DFT results

Experiment gives Lu2(CN2)3 (R-3c) a highest zone-centre phonon of 2080 cm⁻¹ (infrared). With r2SCAN, harmonic, we obtain for rhombohedral Lu2(CN2)3 (lutetium carbodiimide) in R-3c, No. 167 a softest optical mode frequency at the Γ point (r2SCAN, negative for an unstable mode) of 52 1/cm, a r2SCAN frequency of the highest-lying Γ phonon before the LO-TO correction of 2273 1/cm, a lowest r2SCAN phonon frequency at zone-boundary points q = G/2 (negative if imaginary) of 35 1/cm, a frequency of the leading phonon instability in r²SCAN (negative, 0 if no mode is unstable) of 0 1/cm, a maximum phonon frequency (r2SCAN) of 2273 1/cm and a r2SCAN phonon frequency averaged over all modes of 581 1/cm.
Calculations on orthorhombic bismuth metasilicate in Cmc2_1, No. 36 with r2SCAN, harmonic yield a softest optical mode frequency at the Γ point (r2SCAN, negative for an unstable mode) of 55 1/cm, a r2SCAN frequency of the highest-lying Γ phonon before the LO-TO correction of 1032 1/cm, a lowest r2SCAN phonon frequency at zone-boundary points q = G/2 (negative if imaginary) of 26 1/cm, a frequency of the leading phonon instability in r²SCAN (negative, 0 if no mode is unstable) of 0 1/cm, a maximum phonon frequency (r2SCAN) of 1075 1/cm and a r2SCAN phonon frequency averaged over all modes of 367 1/cm.
With r2SCAN, harmonic, we obtain for monoclinic GaAlTe3 in Cc, No. 9 a softest optical mode frequency at the Γ point (r2SCAN, negative for an unstable mode) of 42 1/cm, a r2SCAN frequency of the highest-lying Γ phonon before the LO-TO correction of 346 1/cm, a lowest r2SCAN phonon frequency at zone-boundary points q = G/2 (negative if imaginary) of 33 1/cm, a frequency of the leading phonon instability in r²SCAN (negative, 0 if no mode is unstable) of 0 1/cm, a maximum phonon frequency (r2SCAN) of 361 1/cm and a r2SCAN phonon frequency averaged over all modes of 147 1/cm.
With r2SCAN, harmonic, we obtain for orthorhombic Ho3Cu4Ge4 in Immm, No. 71 a softest optical mode frequency at the Γ point (r2SCAN, negative for an unstable mode) of 30 1/cm, a r2SCAN frequency of the highest-lying Γ phonon before the LO-TO correction of 242 1/cm, a lowest r2SCAN phonon frequency at zone-boundary points q = G/2 (negative if imaginary) of 48 1/cm, a frequency of the leading phonon instability in r²SCAN (negative, 0 if no mode is unstable) of 0 1/cm, a maximum phonon frequency (r2SCAN) of 246 1/cm and a r2SCAN phonon frequency averaged over all modes of 144 1/cm.
Calculations on tetragonal CaCdZn2Se4 in I-42m, No. 121 with r2SCAN+rVV10, harmonic yield a softest optical mode frequency at the Γ point (r2SCAN, negative for an unstable mode) of 52 1/cm, a r2SCAN frequency of the highest-lying Γ phonon before the LO-TO correction of 254 1/cm, a lowest r2SCAN phonon frequency at zone-boundary points q = G/2 (negative if imaginary) of 28 1/cm, a frequency of the leading phonon instability in r²SCAN (negative, 0 if no mode is unstable) of 0 1/cm, a maximum phonon frequency (r2SCAN) of 273 1/cm and a r2SCAN phonon frequency averaged over all modes of 142 1/cm.
With r2SCAN, harmonic, we obtain for tetragonal BaAu3Si in P4/nmm, No. 129 a softest optical mode frequency at the Γ point (r2SCAN, negative for an unstable mode) of -7 1/cm, a r2SCAN frequency of the highest-lying Γ phonon before the LO-TO correction of 297 1/cm, a lowest r2SCAN phonon frequency at zone-boundary points q = G/2 (negative if imaginary) of -18 1/cm, a frequency of the leading phonon instability in r²SCAN (negative, 0 if no mode is unstable) of -18 1/cm and a maximum phonon frequency (r2SCAN) of 304 1/cm.
Calculations on trigonal MoGaGe in P3_212, No. 153 (at: A) with r2SCAN, harmonic yield a softest optical mode frequency at the Γ point (r2SCAN, negative for an unstable mode) of 96 1/cm, a r2SCAN frequency of the highest-lying Γ phonon before the LO-TO correction of 268 1/cm, a lowest r2SCAN phonon frequency at zone-boundary points q = G/2 (negative if imaginary) of 64 1/cm, a frequency of the leading phonon instability in r²SCAN (negative, 0 if no mode is unstable) of 0 1/cm, a maximum phonon frequency (r2SCAN) of 289 1/cm and a r2SCAN phonon frequency averaged over all modes of 182 1/cm.
With r2SCAN, harmonic, we obtain for orthorhombic Ta4SiC2 in Cmcm, No. 63 (element: Ta) a softest optical mode frequency at the Γ point (r2SCAN, negative for an unstable mode) of 55 1/cm, a r2SCAN frequency of the highest-lying Γ phonon before the LO-TO correction of 698 1/cm, a lowest r2SCAN phonon frequency at zone-boundary points q = G/2 (negative if imaginary) of 38 1/cm, a frequency of the leading phonon instability in r²SCAN (negative, 0 if no mode is unstable) of 0 1/cm, a maximum phonon frequency (r2SCAN) of 698 1/cm and a r2SCAN phonon frequency averaged over all modes of 310 1/cm.
With r2SCAN, harmonic, we obtain for cubic Sc2PtGe in Fm-3m, No. 225 (element: Ge) a softest optical mode frequency at the Γ point (r2SCAN, negative for an unstable mode) of -74 1/cm, a r2SCAN frequency of the highest-lying Γ phonon before the LO-TO correction of 222 1/cm, a lowest r2SCAN phonon frequency at zone-boundary points q = G/2 (negative if imaginary) of -71 1/cm, a frequency of the leading phonon instability in r²SCAN (negative, 0 if no mode is unstable) of -74 1/cm and a maximum phonon frequency (r2SCAN) of 285 1/cm.
Calculations on trigonal Zn4Ta2O9 in P-3c1, No. 165 (element: Zn) with r2SCAN, harmonic yield a softest optical mode frequency at the Γ point (r2SCAN, negative for an unstable mode) of 56 1/cm, a r2SCAN frequency of the highest-lying Γ phonon before the LO-TO correction of 815 1/cm, a lowest r2SCAN phonon frequency at zone-boundary points q = G/2 (negative if imaginary) of 28 1/cm, a frequency of the leading phonon instability in r²SCAN (negative, 0 if no mode is unstable) of 0 1/cm, a maximum phonon frequency (r2SCAN) of 815 1/cm and a r2SCAN phonon frequency averaged over all modes of 334 1/cm.
Calculations on tetragonal Zr3SiO8 in I-42m, No. 121 with r2SCAN, harmonic yield a softest optical mode frequency at the Γ point (r2SCAN, negative for an unstable mode) of 131 1/cm, a r2SCAN frequency of the highest-lying Γ phonon before the LO-TO correction of 847 1/cm, a lowest r2SCAN phonon frequency at zone-boundary points q = G/2 (negative if imaginary) of 25 1/cm, a frequency of the leading phonon instability in r²SCAN (negative, 0 if no mode is unstable) of 0 1/cm, a maximum phonon frequency (r2SCAN) of 927 1/cm and a r2SCAN phonon frequency averaged over all modes of 423 1/cm.
Calculations on tetragonal Ba3SiO5 (tribarium silicate) in I4/mcm, No. 140 with r2SCAN, harmonic yield a softest optical mode frequency at the Γ point (r2SCAN, negative for an unstable mode) of 43 1/cm, a r2SCAN frequency of the highest-lying Γ phonon before the LO-TO correction of 899 1/cm, a lowest r2SCAN phonon frequency at zone-boundary points q = G/2 (negative if imaginary) of 38 1/cm, a frequency of the leading phonon instability in r²SCAN (negative, 0 if no mode is unstable) of 0 1/cm, a maximum phonon frequency (r2SCAN) of 955 1/cm and a r2SCAN phonon frequency averaged over all modes of 307 1/cm.
Calculations on triclinic Mn3PaO6 in P1, No. 1 with harmonic phonons (r2SCAN, with PBEsol+U's Born charges) yield a softest optical mode frequency at the Γ point (r2SCAN, negative for an unstable mode) of 127 1/cm, a r2SCAN frequency of the highest-lying Γ phonon before the LO-TO correction of 622 1/cm, a lowest r2SCAN phonon frequency at zone-boundary points q = G/2 (negative if imaginary) of 57 1/cm, a frequency of the leading phonon instability in r²SCAN (negative, 0 if no mode is unstable) of 0 1/cm, a maximum phonon frequency (r2SCAN) of 654 1/cm and a r2SCAN phonon frequency averaged over all modes of 307 1/cm.
With r2SCAN+rVV10, harmonic, we obtain for rhombohedral Sr2SeS in R-3m, No. 166 a softest optical mode frequency at the Γ point (r2SCAN, negative for an unstable mode) of 106 1/cm, a r2SCAN frequency of the highest-lying Γ phonon before the LO-TO correction of 216 1/cm, a lowest r2SCAN phonon frequency at zone-boundary points q = G/2 (negative if imaginary) of 65 1/cm, a frequency of the leading phonon instability in r²SCAN (negative, 0 if no mode is unstable) of 0 1/cm, a maximum phonon frequency (r2SCAN) of 269 1/cm and a r2SCAN phonon frequency averaged over all modes of 141 1/cm.
With r2SCAN+rVV10, harmonic, we obtain for KAuSe in Cmcm a softest optical mode frequency at the Γ point (r2SCAN, negative for an unstable mode) of 24 1/cm, a r2SCAN frequency of the highest-lying Γ phonon before the LO-TO correction of 235 1/cm, a lowest r2SCAN phonon frequency at zone-boundary points q = G/2 (negative if imaginary) of -6 1/cm and a maximum phonon frequency (r2SCAN) of 246 1/cm.
With r2SCAN+rVV10, harmonic, we obtain for monoclinic SnV4O12 in C2, No. 5 a softest optical mode frequency at the Γ point (r2SCAN, negative for an unstable mode) of 69 1/cm, a r2SCAN frequency of the highest-lying Γ phonon before the LO-TO correction of 1061 1/cm, a lowest r2SCAN phonon frequency at zone-boundary points q = G/2 (negative if imaginary) of 16 1/cm, a frequency of the leading phonon instability in r²SCAN (negative, 0 if no mode is unstable) of 0 1/cm, a maximum phonon frequency (r2SCAN) of 1078 1/cm and a r2SCAN phonon frequency averaged over all modes of 415 1/cm.